Calculated properties

We ran vdW-DF3-opt2 on K3Ag3BiP in R3m, No. 160 and found that its formation energy is -0.30 eV/atom. When CsScS2 in P63/mmc, No. 194 is calculated with PET-MAD-S 1.6 (machine-learned potential), the volume is 25.9 Å³/atom. We ran GGA-PBEsol on BeO in I4/m, No. 87 (+4.5% equibiaxial strain in (001)) (remark: without LO-TO splitting) and found that its highest zone-center phonon is 946 cm-1. Experimentally, unstrained BeO (bromellite, P63mc) has a highest zone-centre phonon of 1097 cm⁻¹ (Raman). We ran PET-OMAD-S+D3(BJ) (machine-learned potential) on ordered In0.5Al0.5Se in Cm, No. 8 (remark: doubtful: it relaxed to a cell whose proportions differ from the given one's by over 8%) and found that its volume is 23.8 Å³/atom. When TiN in P63/mmc (started as P63/mmc) is calculated with r²SCAN, the volume is 11.1 Å³/atom. As measured, TiN (Fm-3m) has a volume of 9.49 Å³/atom (diffraction). We ran r²SCAN on BaCaMgTe3 in Cmcm, No. 63 (+1.5% equibiaxial strain in (100)) and found that its lattice constant a is 4.586 Å, its lattice constant b is 15.56 Å, its lattice constant c is 12.02 Å, its density is 4.526 g/cm³, its mean distance to the nearest neighbour is 2.984 Å and its shortest distance from Ba to its first shell of neighbours is 3.579 Å. When Sn3Ge5 in I-42m is calculated with LDA (remark: doubtful: it includes the strain energy of another functional's geometry), the energy of mixing from Sn and Ge in the I41/amd structure is 34.28 meV/atom. When Ti6Si2P in P-62m, No. 189 is calculated with HSE (remark: doubtful: it includes the strain energy of another functional's geometry), the formation energy is -0.94 eV/atom. When Ba2AlTaO6 in P4/mmm, No. 123 is calculated with GGA-PBEsol (remark: without LO-TO splitting), the highest zone-center phonon is 707 cm-1. We ran r²SCAN on TiWMo2Si8 in Pmmm, No. 47 and found that its resistivity at 300 K is 18.3 μΩ cm. We ran r²SCAN on ordered InP0.125As0.375Sb0.5 in R3m, No. 160 and found that its density is 5.486 g/cm³, its mean distance to the nearest neighbour is 2.700 Å, its lattice constant a is 4.461 Å, its lattice constant c is 87.54 Å and its mean distance from the In site to its 4 nearest neighbours is 2.735 Å. We ran r²SCAN on B5N3PAs in Imm2, No. 44 and found that its volume is 8.3 Å³/atom. We ran LAK on MgAlIn2 in I-4m2, No. 119 (-3% equibiaxial strain in (001)) and found that its volume is 22.3 Å³/atom. When Hg2ZnSeTe2 in Cm is calculated with r2SCAN+rVV10, the volume is 30.4 Å³/atom. We ran GGA-PBEsol on Au2GeSSe2 in Cmc21, No. 36 and found that its formation energy is -0.08 eV/atom. When Y2Ir3Ga in R-3m is calculated with GGA-PBEsol, the lattice constant a is 5.498 Å, the lattice constant c is 12.03 Å, the density is 13.04 g/cm³, the mean distance to the nearest neighbour is 2.690 Å and the mean distance from Y to its 16 nearest neighbours is 3.146 Å. We ran TASK on Tl2AgIrCl6 in P-3m1, No. 164 and found that its electron effective mass is 1.78 m_e. When SrAg2GaAl in Imm2, No. 44 is calculated with HSE, the volume is 22.6 Å³/atom. When Mg5InAl in P4/mmm, No. 123 is calculated with SevenNet-0 (machine-learned potential), the elastic constant C44 is 12.01 GPa, the Poisson's ratio (Hill average) is 0.382, the longitudinal speed of sound in a polycrystal is 4.287 km/s, the transverse speed of sound in a polycrystal is 1.875 km/s and the elastic Debye temperature is 219.1 K. We ran PET-OMAD-S (machine-learned potential) on Ca2PI in R-3m and found that its formation energy is -1.50 eV/atom. We ran r²SCAN on Sr5CdO6 in C2/m, No. 12 and found that its lowest optical phonon at the zone centre (negative if imaginary) is 79.60 cm⁻¹, its mean electronic relative permittivity is 3.816 and its long-wavelength refractive index (mean over directions) is 1.953. We ran LDA on ordered Ga0.5Al0.5As0.75Sb0.25 in Cmm2, No. 35 and found that its longitudinal speed of sound in a polycrystal is 5.083 km/s, its transverse speed of sound in a polycrystal is 2.875 km/s and its elastic Debye temperature is 331.4 K. We ran WC on WMoSn in I4/mmm, No. 139 (-0.5% equibiaxial strain in (001)) and found that its calculated band gap is 0.00 eV. When ordered BeZnTe0.5Se1.5 in Pm, No. 6 is calculated with r²SCAN, the hole mass (harmonic mean over directions) is 0.357 m_e, the highest zone-centre vibration of the computed cell is 494.2 cm⁻¹ and the energy of mixing from BeZnTe2 and BeZnSe2 in the Pmc21 structure is 34.87 meV/atom. When Ag2Al7 in P-31m, No. 162 is calculated with PET-OMat-S (machine-learned potential), the formation energy is -0.01 eV/atom. When Nb4InC2O in P-6m2, No. 187 is calculated with r²SCAN, the density is 7.962 g/cm³, the mean distance to the nearest neighbour is 2.304 Å, the lattice constant a is 3.186 Å, the lattice constant c is 12.49 Å and the mean distance from the O site to its 6 nearest neighbours is 2.388 Å. We ran HSE on Lu2SiS in R-3m, No. 166 (in the Sc2SiS lattice) and found that its lowest optical phonon at the zone centre (negative if imaginary) is 119.6 cm⁻¹. We ran r2SCAN+SOC on Li4Rh4PbSi3 in I4mm and found that its volume is 17.0 Å³/atom. We ran rVV10 on ordered NbOI0.5Br1.5 in P1, No. 1 and found that its formation energy is -1.79 eV/atom. We ran MACE-MPA-0 (machine-learned potential) on SrCuAgSiSSe3 in P1 and found that its formation energy is -0.78 eV/atom. When LuPtP in P-6m2, No. 187 is calculated with GGA-PBEsol, the formation energy is -1.32 eV/atom. We ran HSE on Zn2CoSn in P63/mmc, No. 194 and found that its formation energy is 0.15 eV/atom.